DFT results

We ran r²SCAN on NaTl-type LiCd [No. 227] and found that its ΔH_f is -0.28 eV atom⁻¹.
When a sheet of SrBi2O4 (+1.5% biaxial strain in its plane) is calculated with GGA-PBE, the conduction band minimum below the vacuum level is 1.93 eV.
When SnGe4SSe4 [C2/m] (+0.5% biaxial strain in the (001) plane) is calculated with PET-OMAD-S (machine-learned potential), the volume is 22.0 Å3/atom.
When zircon-type ScPO4 [I41/amd] (+0.75% uniaxial strain along [110]) is calculated with GGA-PBEsol, the unit cell dimension a is 6.596 Å, the c-axis lattice parameter is 5.782 Å, the mass density is 3.695 g cm⁻³, the mean nearest-neighbour distance is 1.647 Å, the shortest center-to-vertex distance in the O coordination polyhedron is 1.545 Å and the distance from O to its farthest first-shell neighbor is 1.545 Å. As measured, unstrained ScPO4 (I41/amd) has a = 6.573, c = 5.792 Å (powder X-ray diffraction). As measured, unstrained ScPO4 (tetragonal, I41/amd) has a density of 3.7 g/cm³.
When NiN₂O₆ [No. 205] is calculated with GGA-PBE, the highest spin moment of any atom is 1.587 Bohr magnetons.
When L12 Pt₃Sn is calculated with GGA-PBE, the ΔH_f is -0.38 eV atom⁻¹. Experiment gives it a formation enthalpy of -200 kJ/mol (give or take 0.022, at 298 K, by direct calorimetry).
When BiTaF₈ [No. 65] (1.5 GPa) is calculated with LDA (remark: doubtful), the hole effective mass (harmonic mean over directions) is 1.194 m_e.
We ran optB88-vdW on TlGaSeTe [No. 99] and found that its DOS within ~0.2 eV of E_F is 0.414 states/eV per atom and its Fermi velocity averaged over the Fermi surface is 6.367 10⁵ m/s.
When NiAg₃ [No. 25] is calculated with PET-OMat-S (machine-learned potential), the G_H is 27.20 GPa, the Young's modulus (Voigt–Reuss–Hill average) is 75.21 GPa, the Poisson's ratio ν_H in the Hill approximation is 0.383, the v_L (polycrystal) is 3.800 km/s, the transverse sound velocity v_t of the polycrystalline aggregate is 1.657 km/s and the Debye temperature from elastic constants is 221.0 K.
We ran GGA-PBE on IrAl₅ [No. 12] and found that its DOS within ~0.2 eV of E_F is 0.332 states/eV per atom.
When ordered HgS₀.₂Te₀.₈ [No. 160] is calculated with LDA, the ΔH_f is -0.13 eV atom⁻¹.
When Rh is calculated with GGA-PBE, the compression modulus is 259 GPa. Measurements on it find a bulk modulus of 275 GPa (fcc).
When a free-standing 2D crystal of NbSn₃S₈ (both in-plane lattice constants changed by -1%) is calculated with GGA-PBE, the mean nearest-neighbour distance is 2.533 Å, the out-of-plane distance between the outermost atoms is 2.999 Å, the shortest center-to-vertex distance in the Nb coordination polyhedron is 2.494 Å and the distance from Nb to its farthest first-shell neighbor is 2.494 Å.
We ran GGA-PBEsol on Ga₃PAsSb [No. 44] (+1.2% axial strain in the [001] direction) and found that its strain energy E_s is 0.751 meV atom⁻¹ and its stress along the uniaxial loading direction (positive for tension) is 0.922 GPa.
We ran MACE-MPA-0 (machine-learned potential) on Ru₂Co₃Au₃ [No. 99] (-1% axial strain in the [100] direction) and found that its volume is 14.5 Å3/atom.
We ran PET-OMAD-S (machine-learned potential) on La₂PtAgGe₂ [No. 187] and found that its ΔH_f is -0.92 eV atom⁻¹.
When ZnO [P42/mnm] (at 4.5 GPa) is calculated with HSE06@PBE, the calculated energy gap is 2.67 eV. Experimentally, ZnO (hexagonal) at ambient pressure has a band gap of 3.3 eV (298 K, direct, approximate).
We ran r²SCAN on BaCdOSe [No. 6] (remark: doubtful: it includes the strain energy of another functional's geometry) and found that its ΔH_f is -1.73 eV atom⁻¹.
When BaNi₂Al₂O₇ [No. 2] is calculated with PBE+U, the volume is 14.6 Å3/atom.
We ran PET-OMat-S (machine-learned potential) on ZnTe ((001)-plane biaxial strain: +2.4%) and found that its strain energy E_s is 4.985 meV atom⁻¹ and its ⟨σ_∥⟩ (tension positive) is 1.198 GPa.
When TaNbO₅ [No. 31] (-1.5% axial strain in the [001] direction) is calculated with r²SCAN, the calculated energy gap is 2.66 eV.
We ran LDA on ordered HfSn₀.₅Ge₀.₅O₄ [No. 12] and found that its conduction-band effective mass is 0.37 m_e.
When ordered Mg₀.₅Zn₀.₅SnO₃ [No. 146] (8 GPa) is calculated with SevenNet-0 (machine-learned potential), the volume is 11.2 Å3/atom.
When Li₃LaBi₂ [No. 164] (under biaxial strain of +2% in the (0001) plane, other dimensions fixed) is calculated with GGA-PBEsol, the wavenumber of the lowest-lying optical phonon at the Brillouin zone centre (negative if imaginary) is 61.61 1/cm.
We ran GGA-PBE on Ti2GaAl [P4/mmm] and found that its volume is 16.0 Å3/atom.
We ran PW91 on Ni and found that its magnetic moment is 0.61 μB/atom. In the lab, Ni (Fm-3m) shows a saturation moment per atom of 0.6 μB (fcc).
We ran SevenNet-0+D3(BJ) (machine-learned potential) on ZnGa2S2Se2 [Cmm2] and found that its G_H is 22.99 GPa, its Young's modulus (Voigt–Reuss–Hill average) is 59.45 GPa, its Poisson's ratio ν_H in the Hill approximation is 0.293, its v_L (polycrystal) is 4.141 km/s, its transverse sound velocity v_t of the polycrystalline aggregate is 2.240 km/s and its Debye temperature from elastic constants is 265.2 K.
We ran PET-OMat-S (machine-learned potential) on LiFePO₄ [No. 62] and found that its volume is 10.8 Å3/atom. Experiment gives it a volume of 10.41 Å³/atom (diffraction).
We ran WC on a free-standing 2D crystal of PtS₂ and found that its conduction band minimum below the vacuum level is 4.61 eV.
We ran GGA-PBE on Cs₃Cl₂Br [No. 71] (-3.6% axial strain in the [100] direction) (remark: doubtful) and found that its hole effective mass (harmonic mean over directions) is 1.964 m_e.
We ran GGA-PBEsol on ordered Hf₀.₅Zr₀.₂₅Ti₀.₂₅O₂ [No. 6] ((010)-plane biaxial strain: +1.5%) and found that its distance from Ti to its farthest first-shell neighbor is 2.302 Å and its lattice strain Δd/d_0 of the (010) planes is -1.008 %.
We ran rev-vdW-DF2 on Sn₃Ge₂C₉ [No. 160] (1.5 GPa) and found that its volume is 11.8 Å3/atom.